r²SCAN predicts that WMo3 (P21/m) has a D(E) averaged from about 0.2 eV below to about 0.2 eV above E_F of 0.784 states/eV per atom.
PET-OMat-S (machine-learned potential) predicts that TaMn2In (P4/mmm) has a frequency of the lowest Γ-point optical mode (negative values denote imaginary frequencies) of 103.7 cm^-1.
PBEsol gives Ca3Al3Ge2NbO14 (P321) (remark: without LO-TO splitting) a maximum zone-center phonon frequency (no LO-TO splitting) of 846 cm^-1.
HSE06 predicts that B2 CoGa (Pm-3m) has an average volume per atom of 11.4 A^3/atom. Experiment gives it a volume of 11.98 Å³/atom (diffraction).
r²SCAN gives SrPd5Ge2 (Immm) ((001) biaxial strain, ε = +3.6%) an a-axis lattice constant of 4.124 Å, a lattice parameter b of 7.446 Å, a lattice constant c of 9.665 Å, a theoretical density of 8.560 g/cm3, a mean nearest-neighbor separation of 2.549 Å and a shortest center-to-vertex distance in the Sr coordination polyhedron of 3.193 Å.
SOGGA11 gives VGeO4 (Pmmn) (remark: doubtful: it includes the strain energy of another functional's geometry) a formation energy of -1.58 eV/atom.
HSE12s predicts that Au6AgAl2 (Fmmm) has a theoretical electronic band gap of 0.00 eV.
HSE06 gives Cd5SeTe4 (I-4m2) a bulk modulus of 41 GPa.